DFT results

Formula, Symmetry, System, Functional, Remark, Result, expt.
orthorhombic Be4SiN4, Pmm2, -, DFT-r2SCAN, -, density 3.00 g/cm³; energy above competing phases 60 meV/atom; cohesive energy 5.57 eV/atom, -
cubic perovskite PbVO3, -, "double counting: following, bands: pbesol, kelvin: 600", PBEsol+DMFT at 600 K, -, "magnetic ions' share of the states at the poorer edge of the gap by DMFT, taken as 0 if there is no gap or a wide band sets it 0.00 %", -
orthorhombic MgAu2S2, Pna2_1, -, r2SCAN+rVV10, -, formation energy -0.65 eV per atom, -
hexagonal FeGe, -, -, DFT-r2SCAN, the magnetic order is undecided, magnetic moment 0.00 μB per atom, "FeGe (cubic B20, P213): saturation moment per atom 0.5 μB"
trigonal BaGdYSiTe2, P3m1, -, DFT-HSE06, -, calculated least direct gap 0.34 eV, -
rhombohedral La4GdO7, R-3m, -, DFT-r2SCAN, -, density 6.98 g/cm³; energy above competing phases 97 meV/atom; cohesive energy 6.79 eV/atom, -
GdGaO2, R-3m, -, DFT-r2SCAN, -, formation energy -2.69 eV per atom, -
monoclinic TcAu2Tl5, P2_1/m, -, DFT-r2SCAN, -, volume 25.8 Å³ per atom, -